Computed values

Within HSE06, AlCaOSc2 in P4/mmm is found to have a second-order elastic constant C33 of 166.5 GPa, a second-order elastic constant C44 of 66.62 GPa, a polycrystalline Poisson's ratio ν (Hill average) of 0.214, an isotropic aggregate VP of 7.340 km s⁻¹, a transverse acoustic velocity vT in polycrystalline form of 4.427 km s⁻¹ and a Debye temperature ΘD from the average sound velocity of 553.0 K.
Pd5Se2Sn in I4/mmm (-1.5% (001) biaxial strain) was studied in r2SCAN+D3(BJ), where its theoretical Eg equals 0.0 eV.
CuPd3Sc4 in P4/mmm was studied in PBEsol, where its bulk resistivity at room temperature equals 17 μΩ·cm.
SeSnTe3Zr in P3m1 was studied in rVV10, where its near-Fermi-level density of states (DOS, window half-width ≈ 0.2 eV) equals 0.559 states/eV per atom, its isotropic shear modulus μ (Hill approximation) equals 4.35 GPa, its Young's modulus E in the Hill approximation equals 12.42 GPa, its second-order elastic constant C11 equals 48.36 GPa, its second-order elastic constant C12 equals 33.87 GPa and its second-order elastic constant C13 equals 16.21 GPa.
AlB2N3 in Imm2 (-1.5% uniaxial strain along [010]) was studied in r2SCAN, where its longest Al bond length in the first coordination shell equals 1.854 Å and its mean transverse strain ε_trans equals 0.298 %.
Within HSE06, molybdenum triboride in R-3m (+1.6% (0001) biaxial strain) is found to have a volume of 9 Å³ per atom.
Within LDA, Ni2YZn3 in P6/mmm is found to have a volume of 14 Å³ per atom.
Within PBEsol, NiPt5Si3 in Amm2 is found to have a volume of 14 Å³ per atom.
InSbSe2 in R-3m was studied in LDA (remark: doubtful: it includes the strain energy of another functional's geometry), where its ΔHf equals -0.3 eV/atom.
In the lab, Mg2SiO4 (spinel, Fd-3m) at ambient pressure shows a highest zone-centre phonon of 837 cm⁻¹ (powder, micro-Raman). magnesium orthosilicate in I-42d (under 1.5 GPa pressure) was studied in r2SCAN (remark: without LO-TO splitting), where its ω_max(Γ) equals 961 cm^-1.
In experiments on BaF2 (Fm-3m), the formation enthalpy is -1207.1 kJ/mol, or -4.1703 eV/atom (298 K). cubic BaF2 in Fm-3m (started as C2/m) was studied in LAK (remark: doubtful: it includes the strain energy of another functional's geometry), where its ΔHf equals -4.3 eV/atom.
Al3As2P in I-4m2 was studied in PET-OMat-S (machine-learned potential), where its bulk elastic modulus equals 72 GPa.
Within LDA, L12 Pt3Ag in Pm-3m (+1.6% uniaxial strain along [001], other dimensions held) (remark: doubtful) is found to have a near-Fermi-level density of states (DOS, window half-width ≈ 0.2 eV) of 0.905 states/eV per atom.
Within PBEsol+DMFT, Ga2Ru in Fddd (+1.5% (001) biaxial strain) is found to have a maximum dynamically screened moment of a d shell in the paramagnetic state of 0.041 μB and a largest instantaneous d-electron local moment of 1.468 μB.
zinc aluminum selenide in P-42m (+1.5% uniaxial strain parallel to [110]) was studied in r2SCAN+rVV10, where its total energy per atom referenced to zero strain equals 1.497 meV atom⁻¹ and its uniaxial tensile stress (negative in compression) equals 1.344 GPa.
MgO3Zn2 in I-4m2 (+1% (001) biaxial strain) was studied in MS1, where its total energy per atom referenced to zero strain equals 0.656 meV atom⁻¹ and its direction-averaged in-plane stress σip (positive for tension) equals 0.848 GPa.